{"compound": "strontium samarium iron oxide SrSmFeO4", "space_group": "I4mm", "method": "HSE06 hybrid DFT", "density [g/cm³]": 6.54, "energy above competing phases [meV/atom]": 52}
{"compound": "bismuth iron oxide Bi3FeO7", "space_group": "P2_1", "method": "r2SCAN+U", "formation energy [eV per atom]": -1.30}
{"compound": "RhSn", "space_group": "P213", "method": "DFT (PBEsol)", "formation energy [eV per atom]": -0.49}
{"compound": "A15 V3Pt", "system": "(321) face", "method": "r2SCAN meta-GGA", "work function [eV]": 4.05}
{"compound": "sodium cadmium sulfide Na2CdS2", "space_group": "Ibam", "method": "the Bethe-Salpeter equation (on r2SCAN's bands)", "binding energy of the lowest singlet exciton by the Bethe-Salpeter equation [eV]": 0.230, "height of the first bright exciton above the lowest singlet [meV]": 0.000, "separation of the lowest singlet from the first that isn't dark [meV]": 0.000, "total oscillator strength of the first bright exciton [per nm³]": 0.59, "best-polarised oscillator strength of the first bright exciton [per nm³]": 1.8, "height of the lowest singlet exciton above the lowest triplet [meV]": 27.1}
{"compound": "Ti3SiO", "space_group": "Cmcm", "system": "(010) surface", "method": "r2SCAN meta-GGA", "surface energy [J/m²]": 2.03}
{"compound": "Y3Al2 intermetallic", "space_group": "P4_2/mnm", "experimental value": "Y3Al2 (phase not stated): density = 4.101 g/cm³ (X-ray density)", "method": "r2SCAN meta-GGA", "density [g/cm³]": 4.09, "energy above competing phases [meV/atom]": -4, "cohesive energy [eV/atom]": 4.31, "states at Fermi level [per eV per atom]": 0.67}
{"compound": "scheelite-type CaMoO4", "space_group": "I4_1/a", "experimental value": "band gap = 3.87 eV (powder, optical band gap)", "method": "HSE06 hybrid DFT", "computed band gap [eV]": 4.88}
{"compound": "PtTe2", "space_group": "P-3m1", "experimental value": "plasma energy = 3.43 eV (in the basal plane, 10 K, Drude-Lorentz fit to infrared conductivity)", "method": "r2SCAN, from the Fermi surface", "mean plasma frequency [eV]": 4.34}
{"compound": "Ga4GeSb2S", "space_group": "I-42m", "method": "r2SCAN+rVV10", "formation energy [eV per atom]": -0.24}
{"compound": "alpha-SrTa2O6", "experimental value": "volume = 13.12 Å³/atom (diffraction)", "method": "r2SCAN, at 300 K with vibrations", "volume at 300 K with vibrations by r2SCAN [Å³ per atom]": 13.31}
{"compound": "rubidium copper oxide RbCuO", "space_group": "I4/mmm", "method": "HSE06 with spin-orbit coupling, on the junction's k-mesh", "computed band gap of the junction's crystal, with spin-orbit coupling [eV]": 2.76}